Ti2NbTa2C5 in R3m, No. 160, at 4.5 GPa; TPSS; calculated bandgap energy 0.00 eV
HfWSi4 in P2/c, No. 13; DFT-PBE; density of states within about 0.4 eV of the Fermi energy 0.305 states/eV per atom
MgCdSn2O6 in R3, No. 146; DFT-PBE; volume 12.5 A^3/atom
KTlBr2 in P-3m1, No. 164; RPBE; Hill shear modulus 5.68 GPa; Young's modulus (Voigt–Reuss–Hill average) 14.87 GPa; elastic stiffness constant C11 19.03 GPa; elastic stiffness constant C12 10.37 GPa; elastic stiffness constant C13 8.37 GPa
Au2ZnSiH8 in P3m1, No. 156; optB88-vdW (remark: doubtful); density of states within about 0.4 eV of the Fermi energy 0.135 states/eV per atom
NbW3Se4Te4 in P3m1; rVV10; density of states within about 0.4 eV of the Fermi energy 0.270 states/eV per atom
Ru2Si in P63/mmc, No. 194, at 3 GPa; DFT-PBE; magnetic moment 0.16 μ_B/atom
Zn2NBr, 2D sheet, -1% biaxial strain in its plane; DFT (LDA); electron affinity (EA) 3.03 eV
SnO in Cmce, No. 64, started as Cmce; DFT (LDA); calculated bandgap energy 1.31 eV; vs observed: SnO (P4/nmm): band gap = 0.7 eV (indirect, optical absorption)
ordered Hf0.25Ti0.75Si in Pmn21, No. 31, Pmn21 order with 20% unlike pairs; DFT-r2SCAN; volume 15.3 A^3/atom
hcp Re in P63/mmc; DFT-PBEsol; unit-cell parameter a 2.751 Å; c-axis lattice parameter 4.444 Å; ρ 21.24 g/cc; mean nearest-neighbour distance 2.731 Å; vs observed: a = 2.761, c = 4.458 Å (hexagonal), density = 21 g/cm³ (hex)
Ta3Ti5Si8 in Pmm2, No. 25; DFT-PBE; volume 15.1 A^3/atom
LiNiGa in P-62m, No. 189; DFT (LDA); volume 11.8 A^3/atom
willemite-II Si3N4; DFT (LDA); Hill shear modulus 151.7 GPa; Young's modulus (Voigt–Reuss–Hill average) 381.7 GPa; ΔE relative to P63/m 67.48 meV atom⁻¹; vs observed: Si3N4 (P63/m): Young's modulus = 310 GPa (ceramic, hot-pressed, Si3N4 > 95%); Si3N4 (phase not stated): shear modulus = 123 GPa (isotropic average)
Bi3AlO6 in R3, No. 146; DFT-PBEsol (remark: doubtful: the cell is unstable against strain in DFT); Hill shear modulus 29.35 GPa; Young's modulus (Voigt–Reuss–Hill average) 80.66 GPa; elastic stiffness constant C11 180.3 GPa; elastic stiffness constant C12 134.4 GPa; elastic stiffness constant C13 75.60 GPa; elastic stiffness constant C33 106.4 GPa
FeCo2Ni in C2/m, No. 12; r²SCAN+rVV10; volume 10.9 A^3/atom
cubic NaTaO3, at 16 GPa; LDA+SOC; electron band mass 0.36 m0
4H-SiC in P63mc, No. 186, at 7.5 GPa; GFN1-xTB (tight binding); volume 10.9 A^3/atom; vs observed: SiC (24-layer polytype, R3m) at ambient pressure: volume = 10.37 Å³/atom (diffraction)
WMo3S8 in P-6m2; PET-MAD-S 1.6 (machine-learned potential) (remark: doubtful: it includes the strain energy of another functional's geometry); ΔHf -0.98 eV/atom
Ge2SnN4 in P21/m, No. 11; DFT-PBEsol; volume 13.7 A^3/atom
RuNi2Cu2 in I4/mmm, No. 139; vdW-DF-C09; density of states within about 0.2 eV of the Fermi energy 1.331 states/eV per atom; spin polarization near the Fermi level -45.09 %; maximum spin magnetic moment on a single atom 0.509 μB
Nb5P6 in P63/mcm, No. 193, +1.5% biaxial strain in the (0001) plane; DFT-PBEsol; unit-cell parameter a 6.098 Å; c-axis lattice parameter 11.38 Å; ρ 5.891 g/cc; mean nearest-neighbour distance 2.496 Å; shortest Nb–neighbor distance in the first coordination shell 2.496 Å; maximum first-shell bond length around niobium 2.576 Å
Al2ScInN4 in P2/m, No. 10, +1.6% uniaxial strain along [001]; DFT-r2SCAN; energy relative to the unstrained structure 3.137 meV atom⁻¹; axial stress under uniaxial loading (tensile positive) 6.331 GPa
MnFePd in Cm, No. 8; vdW-DF; calculated bandgap energy 0.00 eV
W3Hf2Si10 in C2/m; DFT-r2SCAN; volume 14.4 A^3/atom
AuNiSn2 in P-6m2, No. 187; DFT-PBE; ΔHf -0.22 eV/atom
HfNb2N3 in P-3m1, No. 164, at 7.5 GPa; DFT-r2SCAN; density of states within about 0.2 eV of the Fermi energy 0.401 states/eV per atom
ordered AlP0.8As0.2 in Imm2, No. 44, -2% uniaxial strain along [100]; DFT-PBEsol (remark: without LO-TO splitting); highest Γ-point phonon frequency 447 cm⁻¹
TiPtS4 in P2/m, No. 10; DFT-HSE06; calculated bandgap energy 1.16 eV
BaPbZr2O6 in Pm, No. 6; DFT (LDA); ΔHf -3.26 eV/atom
Bi4AsO4Br in C2/m; SevenNet-l3i5 (machine-learned potential); Hill shear modulus 21.31 GPa; Young's modulus (Voigt–Reuss–Hill average) 54.02 GPa
ZrSSe in C2/m, No. 12; DFT-HSE06; calculated min. direct gap 0.840 eV